Calculated properties

The (1 0 0) surface of ordered In0.4Al0.6N (C2, no. 5) (14.6 Å thick film) was studied in HISS, where its calculated direct band gap equals 2.208 eV.

Within HISS+SOC, an isolated sheet of AsNbO4 (P-1, no. 2) (1 monolayer) is found to have a calculated direct band gap of 5.211 eV and a harmonic average of the effective mass of holes over crystal directions of 1.881 mₑ.

Within HSE, CaAs (P-62m, no. 189) is found to have a calculated direct band gap of 1.593 eV.

Within HSE, the (0 1 0) surface of Cu2CdSiSSe3 (Cm, no. 8) (8.0 Å thick film) is found to have a calculated direct band gap of 2.272 eV.

Within r²SCAN+rVV10, the (11-20) surface of YTlSeTe (P-6m2, no. 187) (10.5 Å thick film) is found to have a calculated direct band gap of 1.571 eV.

When bulk CaF2 (Fm-3m) is measured, the smallest direct gap is 12.1 eV (far-UV reflectance). Within GGA-PBEsol, the (3 1 1) surface of fluorite CaF2 (21.2 Å thick film) is found to have a calculated direct band gap of 5.983 eV.

Within r²SCAN+D3(BJ), the (1 1 0) surface of ordered Cd0.5Zn0.5O (Cmc2_1, no. 36) (9.1 Å thick film) (remark: doubtful: the cells may differ in a second way, such as a distortion that only some of them made, so their differences needn't come from the stated change) is found to have a calculated direct band gap of 0.792 eV.

When BiOBr (P4/nmm) is measured, the smallest direct gap is 3.0 eV (293 K, optical absorption). Within LDA, matlockite-type BiOBr is found to have a calculated direct band gap of 2.245 eV.

Cs2AgBiCl6 (I4/m) was studied in HSE, where its calculated direct band gap equals 3.994 eV.

CaCu2S2 (P-3m1, no. 164) was studied in LDA, where its calculated direct band gap equals 0.994 eV.

Within r²SCAN+rVV10, the (11-20) surface of LiAgC2 (P-6m2) (9.4 Å film) is found to have a calculated direct band gap of 2.051 eV.

BaSrAgBi (F-43m, no. 216) was studied in HSE (remark: doubtful), where its calculated direct band gap equals 0.647 eV.

The (0 1 0) surface of AgBi2S3F (P2_1/m, no. 11) (7.9 Å thick film) was studied in HSE, where its calculated direct band gap equals 2.261 eV.

Within evGW0@r²SCAN, a sheet of CoSI (C2/m) (1 layer) is found to have a calculated direct band gap of 2.340 eV.

The (11-20) surface of ordered LiMg0.5Zn0.5N (R3m, no. 160) (8.7 Å thick film) was studied in SCAN+rVV10, where its calculated direct band gap equals 1.268 eV.

CaLaAgSe3 (P2_1/m, no. 11) was studied in HSE, where its calculated direct band gap equals 1.613 eV.

Within HISS+SOC, the (10-10) surface of LiSbF6 (R-3, no. 148) (4.5 Å thick film) is found to have a calculated direct band gap of 2.736 eV.

Within WC, the (11-20) surface of Ga3BN3P (P3m1, no. 156) (6.4 Å thick film) is found to have a calculated direct band gap of 1.290 eV.

The (1 1 0) surface of ordered InSe0.5S0.5 (Pmn2_1, no. 31) (3.8 Å thick film) was studied in HSE, where its calculated direct band gap equals 1.626 eV.

The (110) surface of cubic Cs2NaAlF6 (Fm-3m) (6.1 Å film) was studied in BEEF-vdW, where its calculated direct band gap equals 4.670 eV.

Within MS1, the (0 0 1) surface of tetragonal scheelite LuNbO4 (8.1 Å thick film) is found to have a calculated direct band gap of 4.168 eV.

Within HSE, the (1 0 0) surface of ordered Mg0.2Zn0.8Se0.8Te0.2 (Imm2, no. 44) (8.2 Å thick film) is found to have a calculated direct band gap of 2.573 eV.

Within BLYP, the (1 0 0) surface of Ba2YO3F (P4/nmm, no. 129) (6.5 Å thick film) (remark: doubtful) is found to have a calculated direct band gap of 2.669 eV.

The (1 0 0) surface of RbMgSb (P4/nmm, no. 129) (7.3 Å thick film) was studied in HSEsol+SOC, where its calculated direct band gap equals 1.192 eV.